Task: estimate the MACE-MPA-0+D3(BJ) (machine-learned potential) result for AlBiO3 [R-3].
Answer: softest optical mode frequency at q = 0 (negative if unstable) 102.0 1/cm

Q: What does DFT-PBE give for GeSi2O6 [C2]?
A: The softest optical mode frequency at q = 0 (negative if unstable) is 114.0 1/cm and the average high-frequency dielectric constant is 2.617.

Task: estimate the DFT-PBEsol result for KLaZr2O6 [P4/mmm].
Answer: softest optical mode frequency at q = 0 (negative if unstable) -81.15 1/cm, average high-frequency dielectric constant 4.775, long-wavelength refractive index n_∞ averaged over polarisation directions 2.185 and signed birefringence (n_ε − n_ω) -0.030

Task: estimate the rev-vdW-DF2 result for fluorite-type lanthanum dihydride [Fm-3m].
Answer: softest optical mode frequency at q = 0 (negative if unstable) 801.3 1/cm

Q: What does PET-OMAD-S+D3(BJ) (machine-learned potential) give for tin diselenide (SnSe2) [P4_2/mnm]?
A: The softest optical mode frequency at q = 0 (negative if unstable) is -69.89 1/cm.

Q: What does PET-MAD-S 1.6 (machine-learned potential) give for rock-salt scandium nitride (under uniaxial strain of +0.5% in the [001] direction)?
A: The softest optical mode frequency at q = 0 (negative if unstable) is 348.1 1/cm.

Q: What does PET-OMAD-S+D3(BJ) (machine-learned potential) give for ordered Mg0.5Zn0.5Se [P3m1] ((0001) biaxial strain, ε = -1.6%)?
A: The softest optical mode frequency at q = 0 (negative if unstable) is 40.95 1/cm.

Task: estimate the DFT-PBE result for YSc2N3 [P-3m1].
Answer: softest optical mode frequency at q = 0 (negative if unstable) 143.8 1/cm

Q: What does DFT-PBEsol give for a nanosheet of nickel selenide (NiSe) (in-plane ε_xx = ε_yy = +4%)?
A: The softest optical mode frequency at q = 0 (negative if unstable) is 40.75 1/cm.

Task: estimate the DFT-PBE result for fluorite CdF2 [Fm-3m].
Answer: softest optical mode frequency at q = 0 (negative if unstable) 196.3 1/cm, average high-frequency dielectric constant 2.850, long-wavelength refractive index n_∞ averaged over polarisation directions 1.688 and signed birefringence (n_ε − n_ω) 0.000
In the lab, CdF2 (Fm-3m) shows an electronic permittivity of 2.4 (fluorite) and a refractive index of 1.56 (at 589 nm, 298 K).

Q: What does EDIP (force field) give for 4H-silicon carbide [P6_3mc] ((0001) biaxial strain, ε = +2.4%)?
A: The softest optical mode frequency at q = 0 (negative if unstable) is 200.3 1/cm.

Q: What does GFN1-xTB (tight binding) give for ZrMoS4 [P-6m2] (remark: doubtful: it relaxed to a cell whose proportions differ from the given one's by over 8%)?
A: The softest optical mode frequency at q = 0 (negative if unstable) is 25.09 1/cm.

Task: estimate the SevenNet-0 (machine-learned potential) result for copper aluminum oxide (CuAlO2) [I-42d].
Answer: softest optical mode frequency at q = 0 (negative if unstable) -64.62 1/cm

Q: What does PET-OMat-S (machine-learned potential) give for Cd2Zn2S3Se [P3m1]?
A: The softest optical mode frequency at q = 0 (negative if unstable) is 37.51 1/cm.

Task: estimate the RPBE result for Ni2AgSn [F-43m].
Answer: softest optical mode frequency at q = 0 (negative if unstable) 137.5 1/cm

Q: What does EAM (force field) give for Pd2Ag3 [P4/mmm]?
A: The softest optical mode frequency at q = 0 (negative if unstable) is 50.79 1/cm.

Q: What does DFT-PBE give for ordered HgS0.5Se0.5 [P3m1]?
A: The softest optical mode frequency at q = 0 (negative if unstable) is 22.71 1/cm.

Q: What does MEAM (force field) give for PdNi6 [R-3]?
A: The softest optical mode frequency at q = 0 (negative if unstable) is 171.2 1/cm.

Q: What does PET-OMAD-S (machine-learned potential) give for α-diplatinum silicide ((001) biaxial strain, ε = +0.5%)?
A: The softest optical mode frequency at q = 0 (negative if unstable) is 157.4 1/cm.

Q: What does DFT-PBE give for magnesium silicon nitride (MgSiN2) [P3m1] ((0001) biaxial strain, ε = +0.5%)?
A: The softest optical mode frequency at q = 0 (negative if unstable) is 209.5 1/cm, the average high-frequency dielectric constant is 4.785 and the long-wavelength refractive index n_∞ averaged over polarisation directions is 2.187.

Q: What does PW91 give for beta-PdZn [P4/mmm] (under uniaxial strain of +1% in the [100] direction)?
A: The softest optical mode frequency at q = 0 (negative if unstable) is 146.4 1/cm.

Task: estimate the DFT-PBE result for aluminum hydride (AlH3) [R-3c] (under 4.5 GPa).
Answer: softest optical mode frequency at q = 0 (negative if unstable) 299.7 1/cm

Task: estimate the MACE-MPA-0 (machine-learned potential) result for GeTi2O6 [C222].
Answer: softest optical mode frequency at q = 0 (negative if unstable) -50.58 1/cm

Q: What does MACE-MPA-0 (machine-learned potential) give for K2TaBiO6 [Fm-3m]?
A: The softest optical mode frequency at q = 0 (negative if unstable) is 88.86 1/cm.

Task: estimate the DFT-PBE result for a nanosheet of cadmium iodide (CdI2).
Answer: softest optical mode frequency at q = 0 (negative if unstable) 45.39 1/cm

Q: What does PBE+D3(BJ) give for WSSe [R3m] ((0001) biaxial strain, ε = +1.5%)?
A: The softest optical mode frequency at q = 0 (negative if unstable) is 199.4 1/cm.

Task: estimate the PBE+D3(BJ) result for ordered WS0.5Se1.5 [P3m1].
Answer: softest optical mode frequency at q = 0 (negative if unstable) 27.55 1/cm, average high-frequency dielectric constant 12.80 and long-wavelength refractive index n_∞ averaged over polarisation directions 3.578

Q: What does EAM (force field) give for Mo5Ag [P2/m]?
A: The softest optical mode frequency at q = 0 (negative if unstable) is 84.97 1/cm.

Q: What does PBE+D4 give for chalcopyrite CuInSe2 [I-42d]?
A: The softest optical mode frequency at q = 0 (negative if unstable) is 62.14 1/cm.

Task: estimate the DFT-PBEsol result for calcium fluoride (CaF2) [Fm-3m] (under 2.5 GPa).
Answer: softest optical mode frequency at q = 0 (negative if unstable) 269.6 1/cm, average high-frequency dielectric constant 2.336, long-wavelength refractive index n_∞ averaged over polarisation directions 1.528 and signed birefringence (n_ε − n_ω) 0.000
Measurements on CaF2 (Fm-3m) find a size of the birefringence of 0.0025 (evaporated film, from columnar microstructure, optic axis normal to film). Measurements on CaF2 (fluorite, Fm-3m) at ambient pressure find an electronic permittivity of 2.05 (300 K, FT-IR reflectivity and transmittance with Lorentz fit) and a refractive index of 1.44 (at 589 nm, colorless).

Q: What does DFT (LDA) give for ordered InTe0.5Se0.5 [P6_3mc]?
A: The softest optical mode frequency at q = 0 (negative if unstable) is 15.65 1/cm.

Q: What does DFT-PBEsol give for tetragonal barium peroxide [I4/mmm]?
A: The softest optical mode frequency at q = 0 (negative if unstable) is 162.8 1/cm, the average high-frequency dielectric constant is 3.670, the long-wavelength refractive index n_∞ averaged over polarisation directions is 1.916 and the signed birefringence (n_ε − n_ω) is 0.078.
In experiments on it, the refractive index is 1.775 (at 589 nm, middle principal value).